We ran B3LYP on TlHgCl3 (Pnma) (on the r2SCAN+rVV10 structure) (remark: it relaxed far from the starting structure) and found that its calculated band gap is 3.81 eV. Experimentally, it has a band gap of 2.74 eV (single crystal, 292 K, optical absorption edge). We ran r2SCAN+D4 on KAg2PS4 (#121) and found that its calculated band gap is 1.58 eV. Measurements on KAg2PS4 (I-42m) find a band gap of 2.92 eV (powder, optical absorption edge). When FeSi-type OsSi (single point on the r2SCAN geometry) is calculated with G₀W₀@r2SCAN, plus r2SCAN's shift by spin-orbit coupling, the calculated band gap is 0.47 eV. In experiments on OsSi (P213), the band gap is 0.34 eV (cubic FeSi type, 300 K). When Rb3Nb2AsSe11 (#9) is calculated with HSEsol, the calculated band gap is 1.94 eV. When ErBiW2O9 (#62) is calculated with HSE06+D3 (remark: 4f levels left out), the calculated band gap is 4.11 eV. When B1 CaTe (r2SCAN+rVV10 optimized structure) is calculated with LC-ωPBE, the calculated band gap is 6.62 eV. As measured, CaTe (Fm-3m) has an optical gap of 4.1 eV. When ThO2 (Fm-3m) (on the r2SCAN structure) is calculated with G₀W₀@PBE, the calculated band gap is 6.62 eV. Experimentally, it has a band gap of 5.75 eV. When RbTbSe2 (#166) (r2SCAN+rVV10 optimized structure) is calculated with G₀W₀@HSE06 (remark: 4f levels left out), the calculated band gap is 3.68 eV. We ran B3LYP on rock-salt LaN (Fm-3m) and found that its calculated band gap is 1.40 eV. When La3LuSe6 (#58) is calculated with r2SCAN+D3, the calculated band gap is 0.71 eV. Experimentally, it has a band gap of 1.26 eV (powder, diffuse reflectance). We ran DD-RSH-CAM with spin-orbit coupling on β-NaFeO2-type LiGaSe2 (single point on the r2SCAN geometry) and found that its calculated band gap is 3.82 eV. When it is measured, the band gap is 3.66 eV (at 80 K, from the optical absorption edge, on a single crystal). We ran DD-r2SCANH with spin-orbit coupling on orthorhombic LiInS2 (single point on the r2SCAN geometry) and found that its calculated band gap is 4.04 eV. Experiment gives it a band gap of 3.6 eV. When Cs2Hg6S7 (#102) (r2SCAN+rVV10 optimized structure) is calculated with DD-r2SCANH with spin-orbit coupling, the calculated band gap is 1.79 eV. In the lab, Cs2Hg6S7 (P42nm) shows a band gap of 1.61 eV. When α-NiS (P63/mmc) is calculated with r2SCANh, the calculated band gap is 1.90 eV. In the lab, it shows a band gap of 0.15 eV (hexagonal NiAs-type, low-temperature phase, single crystal, optical reflectivity). We ran BEEF-vdW on rock-salt BaS (#225) and found that its calculated band gap is 2.40 eV. In experiments on it, the band gap is 3.81 eV (NaCl type, single crystal, 2 K, indirect, X conduction band to Γ valence band). We ran G₀W₀@PBE on vacancy-ordered double perovskite Cs2TeBr6 (r2SCAN+rVV10 optimized structure) and found that its calculated band gap is 3.26 eV. In the lab, it shows an optical gap of 2.68 eV (powder, UV-visible absorption). We ran rVV10 on CsSmCdSe3 (#63) (remark: 4f levels left out) and found that its calculated band gap is 1.77 eV. When it is measured, the band gap is 2.45 eV (single crystal, (001) face). We ran r2SCAN+DMFT at 600 K, paramagnetic on NbBr5 (P-1) (on the r2SCAN+rVV10 structure) and found that its calculated band gap is 2.00 eV. In experiments on NbBr5 (phase not stated), the band gap is 2.0 eV. When BaSn2S5 (Pccn) is calculated with DFT-PBEsol, the calculated band gap is 1.49 eV. As measured, BaSn2S5 (orthorhombic) has a band gap of 2.35 eV (single crystal, approximate value). We ran PBE0 on BaSm2CuO5 (#62) (remark: 4f levels left out) and found that its calculated band gap is 4.42 eV. When Nb3Se5Cl7 (#11) is calculated with RPBE (remark: it relaxed far from the starting structure), the calculated band gap is 1.19 eV. In experiments on Nb3Se5Cl7 (P21/m), the band gap is 1.49 eV (monoclinic, 300 K). When cubic GaP (single point on the r2SCAN geometry) is calculated with HLE17, the calculated band gap is 2.14 eV. In the lab, it shows a band gap of 2.26 eV (approximate). We ran QSGW on zinc-blende AlAs (single point on the r2SCAN geometry) and found that its calculated band gap is 2.82 eV. When it is measured, the band gap is 2.17 eV (300 K, indirect). We ran PBE0 on Sr2AlNbO6 (Fm-3m) and found that its calculated band gap is 5.37 eV.